In experiments on Bi1 Nb1 O4 (P-1), the volume is 13.55 Å³/atom (diffraction).
Q: What does r2SCAN+rVV10 give for Bi1 Nb1 O4 (space group Cmcm)?
A: The cell volume per atom is 13.9 Å³ per atom.

Task: estimate the r2SCAN+U result for ilmenite-type CoMnO3.
Answer: mass density 5.55 g/cm3 and signed distance to the hull of all other phases (positive above) -7 meV per atom

Task: estimate the r2SCAN+rVV10 result for B1 Ni1 Sb2 (space group P2/m).
Answer: maximum on-site magnetic moment 1.06 μB, magnetization 0.00 T, unsigned degree of spin polarisation at E_F 0.00 % and E(lowest non-FM order) − E(FM) -17 meV per magnetic atom

Task: estimate the r2SCAN+U result for Bi1 Fe11 O19 Zn1 (space group P6_3mc).
Answer: computed E_g 1.64 eV

As measured, Sr2MnMoO6 (P21/c) has a volume of 12.81 Å³/atom (diffraction).
Q: What does r2SCAN+U give for Sr2MnMoO6 (space group P21/c)?
A: The cell volume per atom is 12.8 Å³ per atom.

Task: estimate the r2SCAN+rVV10 result for NbMoMn3P5 (space group P21/m).
Answer: cell volume per atom 14.5 Å³ per atom

Q: What does r2SCAN meta-GGA give for Ca1 Ge2 Mg1 Mn2 (space group P4mm)?
A: The magnetization M is 0.00 μB per atom.

Q: What does r2SCAN meta-GGA give for Hf1 N4 Ti2 (space group R-3m)?
A: The computed minimum vertical gap between the valence and conduction bands is 1.54 eV.

Q: What does r2SCAN+U give for Co1 F7 Ni1 Sc1 (space group P2_1/c)?
A: The cell volume per atom is 12.2 Å³ per atom.

Q: What does r2SCAN meta-GGA give for Ba1 C2 (space group I4/mcm)?
A: The electronic part of the relative permittivity at the r²SCAN level is 4.13.

Q: What does r2SCAN meta-GGA give for Sb2 Sr1 Te4 (space group Cmcm) (remark: without spin-orbit coupling)?
A: The computed E_g is 0.38 eV.

Q: What does r2SCAN meta-GGA give for B1 Pd1 Sc1 (space group Fmmm)?
A: The enthalpy of formation is -0.82 eV atom⁻¹.

Q: What does r2SCAN meta-GGA give for NdHfAl2 (space group P21/m)?
A: The enthalpy of formation is -0.40 eV atom⁻¹.

Task: estimate the r2SCAN+rVV10 result for the (10-10) face of Cd1 Sb2 Sn1 Te1 Zn1 (space group P3m1).
Answer: γ_surf 0.52 J m-2

Task: estimate the r2SCAN+rVV10 result for ordered ZnTe0.6Se0.4 (space group P1).
Answer: cell volume per atom 25.7 Å³ per atom

Task: estimate the r2SCAN+rVV10 result for Cd3 Cu7 Ni5 Sc3 (space group Amm2).
Answer: shear modulus G 45 GPa and Young modulus 120 GPa

Task: estimate the r2SCAN meta-GGA result for the (10-1) surface of Ni4AlSi3 (space group Pm) (no spin).
Answer: γ_surf 2.03 J m-2

Q: What does r2SCAN meta-GGA give for the (1 0 2) face of Fe4 Mo1 Sn1 Ti2 (space group P4/mmm)?
A: The work function is 3.95 eV.

Q: What does r2SCAN meta-GGA give for Ga6 Mn2 P1 (space group P3m1) (remark: the magnetic order is undecided)?
A: The magnetization M is 0.39 μB per atom.

Q: What does derived from AFQMC on cohesion (with the RPA's size correction) give for CuGa2AsSe2 (space group I-4m2)?
A: The correlation part of the cohesive energy is 1.64 eV atom⁻¹.

Task: estimate the r2SCAN+rVV10 result for Pt3CTe (space group R-3).
Answer: magnetization M 0.00 μB per atom

Q: What does DFT (PBEsol) give for Ba3 Mo2 Nb2 O12 (space group I-42d)?
A: The shear modulus G is 113 GPa and the Young modulus is 284 GPa.

Task: estimate the r2SCAN+rVV10 result for Cu1 Ge2 Sb2 (space group P3m1).
Answer: mass density 6.52 g/cm3, signed distance to the hull of all other phases (positive above) 40 meV per atom, atomization energy per atom 3.53 eV atom⁻¹ and DOS at the Fermi level 0.23 per eV per atom

Q: What does r2SCAN+DMFT on the frontier bands at 600 K with U = 5 eV and J = 0.47 eV give for ordered Sr0.5Ca0.5VO3 (space group Pmc2_1) (u: 5.0, j: 0.47, bands: r2scan, kelvin: 600)?
A: The instantaneous local moment √⟨m_z²⟩ from DMFT for the frontier bands is 1 μB.